Computed values

PET-OMAD-S (machine-learned potential) gives Ag4GeSiSb4 (Amm2) a mean atomic volume of 23 Å^3/atom. MACE-MPA-0 (machine-learned potential) gives LaCrTeO6 (P-31c) (+1.5% uniaxial strain along [11-20]) a mean atomic volume of 14 Å^3/atom. TPSS predicts that Pb2ZrNbO6 (P4/mmm) (+3% uniaxial deformation along [001]) has a mean atomic volume of 14 Å^3/atom. MACE-MPA-0 (machine-learned potential) gives ordered Sn0.25Si0.75 (P-4m2) (with the lattice vectors of Si3Ge) a lowest optical-branch frequency at the BZ center (negative for an imaginary mode) of 63.03 cm^-1. PET-OMat-S (machine-learned potential) gives Fe6PtNi (P4/mmm) (+1.5% uniaxial deformation along [110]) (remark: doubtful: it relaxed to a cell whose proportions differ from the given one's by over 8%) a mean atomic volume of 12 Å^3/atom. GGA-PBE gives In2GaAsSb2 (P3m1) (at 1.5 GPa) a mean atomic volume of 31 Å^3/atom. GGA-PBEsol predicts that moissanite-6H (SiC) ((11-20) plane strained biaxially by +2.4%, remaining dimensions unchanged) has an avg. NN distance rNN of 1.907 angstrom, a shortest Si–neighbor distance in the first coordination shell of 1.906 angstrom and a first-shell Si bond distance (max.) of 1.935 angstrom. GGA-PBEsol predicts that IrCo4Si10 (I4/mmm) has a mean density of states in a window of roughly ±0.4 eV centred on EF of 0.358 states/eV per atom. GGA-PBE predicts that V2Se5 (Cmmm) (remark: doubtful) has a mean density of states in a window of roughly ±0.2 eV centred on EF of 0.491 states/eV per atom and a spin polarisation near the Fermi level of 5.60 %. GGA-PBE gives rock-salt GaP a calculated density of 4.867 g/cc, an avg. NN distance rNN of 2.580 angstrom, an a-axis length of 5.160 angstrom and a shortest Ga nearest-neighbor distance of 2.580 angstrom. As measured, GaP (F-43m) has a density of 4.1297 g/cm³ (single crystal, 300 K). GGA-PBEsol predicts that rock-salt NaI has a mean atomic volume of 33 Å^3/atom. When NaI (Fm-3m) is measured, the volume is 33.90 Å³/atom (diffraction). r²SCAN gives OsRuB4 (Pmm2) (+2% biaxial strain in the (001) plane) a mean density of states in a window of roughly ±0.2 eV centred on EF of 0.193 states/eV per atom, a ΔE vs. the undeformed cell of 14.35 meV per atom and an average in-plane normal stress (+ tensile, − compressive) of 12.18 GPa. optB88-vdW gives TiSn3S5Se3 (Pm) a calculated bandgap energy of 0.0 eV. SevenNet-l3i5+D3(BJ) (machine-learned potential) gives GaBiO4 (P3121) (+1.5% biaxial strain in the (0001) plane) a mean atomic volume of 15 Å^3/atom. LAK predicts that BaSrZn2Ge2 (P-6m2) (remark: doubtful: it includes the strain energy of another functional's geometry) has an E_form of -0.5 eV atom⁻¹. GW (G₀W₀@PBE) predicts that CaZnCl4 (P2/m) has a calculated bandgap energy of 6.1 eV. GGA-PBE gives NaLiTaNbO6 (C2) (+1% equibiaxial strain in (100)) an a-axis length of 5.157 angstrom, a b lattice parameter of 9.841 angstrom, a c-axis lattice parameter of 5.427 angstrom, a calculated density of 4.888 g/cc, an avg. NN distance rNN of 2.006 angstrom and a shortest Na–neighbor distance in the first coordination shell of 2.345 angstrom. MACE-MPA-0 (machine-learned potential) gives VWC (Pmn21) (-0.8% uniaxial strain along [100]) a ΔE vs. the undeformed cell of 0.816 meV per atom and a uniaxial stress σ (positive in tension) of -2.672 GPa. PET-OMAD-S+D3(BJ) (machine-learned potential) predicts that ordered In0.25Ga0.75Se (P3m1) has a second-order elastic constant C44 of 14.48 GPa and a Poisson's ratio (Hill) of 0.252. GGA-PBE predicts that VWCN (Pmm2) has a mean density of states in a window of roughly ±0.2 eV centred on EF of 0.133 states/eV per atom. PET-OMat-S (machine-learned potential) gives MgZnW2O8 (P2) a bulk modulus B of 136 GPa. GGA-PBE gives In2AlAsSb2 (I-4m2) (remark: doubtful: it includes the strain energy of another functional's geometry) an E_form of -0.2 eV atom⁻¹. MACE-MPA-0+D3(BJ) (machine-learned potential) predicts that HfZrS3Se (P3m1) has a mean atomic volume of 22 Å^3/atom. PBE+D3(BJ) predicts that beta-GaSe (P63/mmc) (-1.5% equibiaxial strain in (0001)) has an a-axis length of 3.720 angstrom, a c-axis lattice parameter of 16.09 angstrom, a calculated density of 5.122 g/cc, an avg. NN distance rNN of 2.458 angstrom, a shortest Ga–neighbor distance in the first coordination shell of 2.449 angstrom and a first-shell Ga bond distance (max.) of 2.467 angstrom. In experiments on unstrained GaSe (hexagonal, P63/mmc), a = 3.755, c = 15.94 Å and the density is 5.03 g/cm³. WC gives MoP (P63/mmc) (starting prototype: NiAs) an E_form of -0.7 eV atom⁻¹. rev-vdW-DF2 predicts that ordered ReSe0.75Te1.25 (P3m1) (with the lattice vectors of W4Se3Te5) (remark: doubtful) has a mean density of states in a window of roughly ±0.4 eV centred on EF of 0.922 states/eV per atom. GGA-PBEsol predicts that quartz (SiO2) (P3221) ((0001) plane strained biaxially by +1%, remaining dimensions unchanged) (remark: doubtful) has a harmonic mean of the directional hole effective masses of 3.320 m_0. GGA-PBE predicts that Co5Ni2Cu (P3m1) has a magnetic moment per atom of 1.2 μ_B/atom. GGA-PBEsol gives LaLuO3 (P3m1) (+1% equibiaxial strain in (0001)) a lowest optical-branch frequency at the BZ center (negative for an imaginary mode) of 99.07 cm^-1, a mean electronic dielectric constant ε∞ of 4.785, a n∞ (orientational average) of 2.188 and a signed birefringence (nε − nω) of -0.027. GGA-PBE predicts that ordered Ge0.5Si0.5O2 (P-421m) has a harmonic mean of the directional hole effective masses of 1.382 m_0. DFT-LDA gives hcp Ru (P63/mmc) a mean density of states in a window of roughly ±0.2 eV centred on EF of 0.747 states/eV per atom and a mean magnitude of the group velocity on the Fermi surface of 7.164 10⁵ m/s. GGA-PBE gives PdCoPt3Ni3 (Pmm2) a calculated bandgap energy of 0.0 eV.